{"compound": "half-Heusler PtHfGe", "space_group": "No. 216", "method": "rev-vdW-DF2", "volume [Å^3/atom]": 19.6}
{"compound": "trigonal La2BaO3", "space_group": "No. 164", "method": "PBEsol", "volume [Å^3/atom]": 17.6}
{"compound": "hexagonal Al2NiHf6", "space_group": "No. 189", "method": "PBEsol", "volume [Å^3/atom]": 19.0}
{"compound": "monoclinic Pb3S2BrCl", "space_group": "No. 8", "method": "LDA", "volume [Å^3/atom]": 28.9}
{"compound": "monoclinic Ga4CaO7", "space_group": "No. 15", "method": "PBEsol", "volume [Å^3/atom]": 13.5, "expt.": "volume 13.36 Å³/atom (diffraction)"}
{"compound": "tetragonal Al2CuAgTe4", "space_group": "No. 82", "method": "r2SCAN", "volume [Å^3/atom]": 29.0}
{"compound": "trigonal TiCdSeO6", "space_group": "No. 149", "method": "LDA+U", "volume [Å^3/atom]": 11.1}
{"compound": "tiemannite (mercury(II) selenide)", "method": "HSE06", "volume [Å^3/atom]": 29.6, "expt.": "volume 28.15 Å³/atom (diffraction)"}
{"compound": "trigonal PSI", "space_group": "No. 156", "method": "PET-OMat-S+D3(BJ) (machine-learned potential)", "volume [Å^3/atom]": 24.1}
{"compound": "LaPdInGa2", "space_group": "I-4m2", "method": "SevenNet-l3i5 (machine-learned potential)", "volume [Å^3/atom]": 21.4}
{"compound": "tetragonal CrV7", "space_group": "No. 139", "method": "r2SCAN", "volume [Å^3/atom]": 13.0}
{"compound": "orthorhombic Pt2Ca2Mg", "space_group": "No. 71", "method": "AM05", "volume [Å^3/atom]": 21.6}
{"compound": "rhombohedral AuLiH2", "space_group": "No. 166", "system": "under uniaxial strain of -3% in the [11-20] direction", "method": "PBEsol+D3", "volume [Å^3/atom]": 9.3}
{"compound": "monoclinic PbIn2HgCl4", "space_group": "No. 12", "method": "SOGGA", "volume [Å^3/atom]": 27.6}
{"compound": "rhombohedral BiGaMg2O6", "space_group": "No. 146", "method": "mBEEF", "remark": "doubtful: the cell isn't fully relaxed", "volume [Å^3/atom]": 11.0}
{"compound": "cubic GaAuYMg", "space_group": "No. 216", "system": "under uniaxial strain of +1% in the [110] direction", "method": "PBEsol", "volume [Å^3/atom]": 19.9}
{"compound": "PtNiAl2", "space_group": "Fm-3m", "method": "EAM (force field)", "volume [Å^3/atom]": 13.8}
{"compound": "tetragonal CuCaTeF", "space_group": "No. 129", "method": "r2SCANh", "volume [Å^3/atom]": 18.8}
{"compound": "rhombohedral VSr3PO8", "space_group": "No. 160", "method": "HSE06", "volume [Å^3/atom]": 13.5}
{"compound": "RbNbS3", "space_group": "Amm2", "method": "PET-OMAD-S (machine-learned potential)", "volume [Å^3/atom]": 23.5}
{"compound": "Cd2HgZnSe2S2", "space_group": "Pmm2", "method": "PBEsol", "volume [Å^3/atom]": 25.0}
{"compound": "SrCdZn2Si2", "space_group": "P-3m1", "method": "optB86b-vdW", "volume [Å^3/atom]": 20.4}
{"compound": "tetragonal Hf2N2S", "space_group": "No. 139", "method": "HSE06", "volume [Å^3/atom]": 20.0}
{"compound": "monoclinic SnBr2 (tin dibromide)", "space_group": "No. 12", "system": "under 8 GPa pressure", "method": "r2SCAN+rVV10", "volume [Å^3/atom]": 25.5}